We ran PBEsol+SOC on Cu$_3$NiO$_6$ (#65) and found that its calculated energy band gap is 0.00 eV.

We ran HSE on Al$_3$In$_2$BN$_6$ (#146) and found that its calculated energy band gap is 2.75 eV.

We ran rev-vdW-DF2 on TiZrSrBaO$_6$ (#216) and found that its conduction-band effective mass is 0.59 m_0.

When Mn6Te5S (R3) (+0.8% uniaxial strain along [11-20]) is calculated with PBEsol+DMFT, the largest long-lived d-shell local moment in the paramagnetic state is 4.778 μ_B and the largest instantaneous d-shell moment m$_{inst}$ is 4.801 μ_B.

We ran HSE06@PBE on orthorhombic silicon(IV) selenide (#72) ((001)-plane biaxial strain: +3%) and found that its calculated energy band gap is 2.80 eV. In the lab, unstrained SiSe2 (phase not stated) shows a band gap of 2.4 eV.

We ran r²SCAN on Ga$_2$PdSc$_2$ (#127) and found that its bulk modulus B$_0$ is 103 GPa.

When AlFe$_4$Co$_8$Si$_3$ (#221) is calculated with GGA-PBEsol, the volume is 10.8 Å³/atom.

We ran PBE0@PBE on silicon dioxide (SiO$_2$) (#227) (+3% strain applied along the [111] axis) and found that its calculated direct gap E$_g$,dir is 7.798 eV. In the lab, unstrained SiO2 (P42/mnm) shows an optical gap of 8.75 eV (single crystal, 290 K, optical absorption threshold).

We ran r²SCAN on SnBr4 (C2/c) (at 8 GPa) and found that its hole conductivity effective mass (directional harmonic mean) is 0.599 m_0.

When MnCoNi4 (Pmmm) is calculated with MEAM (force field), the G$_{VRH}$ is 78.48 GPa, the Young's modulus E in the Hill approximation is 206.8 GPa, the Poisson's ratio (Voigt–Reuss–Hill average) is 0.318, the polycrystalline longitudinal elastic wave velocity v$_l$ is 5.843 km/s, the transverse sound velocity v$_t$ of the polycrystalline aggregate is 3.021 km/s and the θ$_D$ from elastic constants is 449.8 K.

When RaAs$_2$O$_6$ (#162) is calculated with PET-MAD-S 1.6 (machine-learned potential), the elastic stiffness constant C$_{44}$ is 46.61 GPa, the Poisson's ratio (Voigt–Reuss–Hill average) is 0.280, the polycrystalline longitudinal elastic wave velocity v$_l$ is 5.374 km/s, the transverse sound velocity v$_t$ of the polycrystalline aggregate is 2.971 km/s and the θ$_D$ from elastic constants is 408.8 K.

When CuPt$_{12}$Mn$_3$ (#123) is calculated with r²SCAN, the volume is 14.8 Å³/atom.

When Zn$_3$Be$_2$S$_5$ (#160) (-1.2% strain applied along the [0001] axis) is calculated with GGA-PBEsol, the calculated direct gap E$_g$,dir is 2.833 eV.

When CuIrC$_4$ (#65) (at the lattice parameters of IrCuO$_4$) is calculated with r²SCAN, the electronic DOS in a window of about ±0.2 eV centered on the Fermi energy is 0.368 states/eV per atom.

When Hf$_2$SiGeO$_8$ (#65) is calculated with DD-RSH-CAM, the calculated direct gap E$_g$,dir is 4.603 eV.

We ran PET-OMAD-S (machine-learned potential) on IrCu$_4$Ag$_2$ (#44) and found that its G$_{VRH}$ is 45.02 GPa, its Young's modulus E in the Hill approximation is 123.4 GPa, its Poisson's ratio (Voigt–Reuss–Hill average) is 0.371, its polycrystalline longitudinal elastic wave velocity v$_l$ is 4.312 km/s, its transverse sound velocity v$_t$ of the polycrystalline aggregate is 1.955 km/s and its θ$_D$ from elastic constants is 276.7 K.

We ran r²SCAN on InCu$_2$Y$_2$ (#127) (+1.6% strain applied along the [110] axis) and found that its lattice constant a is 7.511 Å, its unit-cell edge length c is 3.763 Å, its density is 6.568 g/cm^3, its mean nearest-neighbor separation is 2.765 Å, its shortest center-to-vertex distance in the Y coordination polyhedron is 2.887 Å and its d$_{max}$ from Y to its first coordination shell is 2.924 Å.

We ran PET-OMat-S+D3(BJ) (machine-learned potential) on Al3Se2S (P3m1) (at 3 GPa) and found that its elastic stiffness constant C$_{44}$ is 17.81 GPa and its Poisson's ratio (Voigt–Reuss–Hill average) is 0.295.

We ran r²SCAN on Al$_2$Lu$_3$Y$_3$N (#42) and found that its electronic DOS in a window of about ±0.2 eV centered on the Fermi energy is 0.777 states/eV per atom, its G$_{VRH}$ is 47.19 GPa, its Young's modulus E in the Hill approximation is 115.3 GPa, its Poisson's ratio (Voigt–Reuss–Hill average) is 0.222, its polycrystalline longitudinal elastic wave velocity v$_l$ is 4.412 km/s and its transverse sound velocity v$_t$ of the polycrystalline aggregate is 2.638 km/s.

When PbSn2ZnTe4 (Pmm2) (at 1 GPa) is calculated with GGA-PBEsol, the reflectivity at 589 nm is 68.05 %, the refractive index at 589 nm is 4.120, the imaginary part of the refractive index at 589 nm is 5.036, the refractive index at 193 nm is 1.244 and the imaginary part of the refractive index at 193 nm is 2.037.

When PbGe$_2$Se$_3$ (#11) is calculated with GGA-PBEsol, the mean bond length between the Ge site and its 6 nearest neighbours is 2.812 Å.

When HRhS2 (Pmn21) (-1.6% biaxial strain in the (010) plane) is calculated with rev-vdW-DF2, the volume is 15.7 Å³/atom.

When PbCdSnTe3 (P3m1) (+2.4% biaxial strain in the (0001) plane) is calculated with r²SCAN, the calculated energy band gap is 0.24 eV.

We ran BEEF-vdW on Re3PtS4Te4 (R3m) (remark: doubtful: it includes the strain energy of another functional's geometry) and found that its ΔH$_f$ is -0.29 eV atom⁻¹.